SevenNet-l3i5 (machine-learned potential) gives Au₄Li (R3̄m) ((0001) in-plane biaxial strain of -1.5%) a mean atomic volume of 17 Å³ per atom.
PBEsol predicts that NaVSe₂ (R3̄m) has a mean atomic volume of 20 Å³ per atom.
PBEsol gives KIn2Ga (F-43m) a mean atomic volume of 25 Å³ per atom.
MACE-MPA-0 (machine-learned potential) predicts that InGaSb2N4 (Pm) has a mean atomic volume of 18 Å³ per atom.
PBEsol predicts that Si11GeN16 (P1) (+1% uniaxial strain along [001]) has a mean atomic volume of 11 Å³ per atom.
MACE-MPA-0 (machine-learned potential) predicts that RuAl₂ (I4/mmm) has a mean atomic volume of 14 Å³ per atom.
rigid-ion Morse (force field) predicts that MgZnO₂ (R3m) ((0001) in-plane biaxial strain of +1.5%) has a mean atomic volume of 12 Å³ per atom.
PBE predicts that LuScAl₂O₆ (Fm3̄m) has a mean atomic volume of 10 Å³ per atom.
In experiments on unstrained SiC (24-layer polytype, R3m), the volume is 10.37 Å³/atom (diffraction). PBE gives 24R-SiC (R3m) (+1.2% biaxial strain in the (0001) plane) a mean atomic volume of 11 Å³ per atom.
PET-OMat-S (machine-learned potential) gives Ta₃NbC₄ (Cmmm) (ε_[001] = +1.5%, uniaxial) a mean atomic volume of 11 Å³ per atom.
rev-vdW-DF2 predicts that PdReSe₄ (P3m1) (pressure: 1.5 GPa) has a mean atomic volume of 20 Å³ per atom.
As measured, SrFeO2 (P4/mmm) has a volume of 13.84 Å³/atom (diffraction). optB88-vdW gives infinite-layer SrFeO₂ (↑↓↑↓ spin stacking of (100) planes) a mean atomic volume of 14 Å³ per atom.
Measurements on NbAs (I41md) find a volume of 17.39 Å³/atom (diffraction). PET-OMAD-S (machine-learned potential) predicts that NbAs (P6₃/mmc) has a mean atomic volume of 18 Å³ per atom.
PET-OMat-S (machine-learned potential) gives GeSi₇ (R3m) a mean atomic volume of 21 Å³ per atom.
r2SCAN gives HfTiV₂Se₈ (Cmm2) a mean atomic volume of 23 Å³ per atom.
PBE gives Ni₅Pd₃ (I4/mmm) a mean atomic volume of 13 Å³ per atom.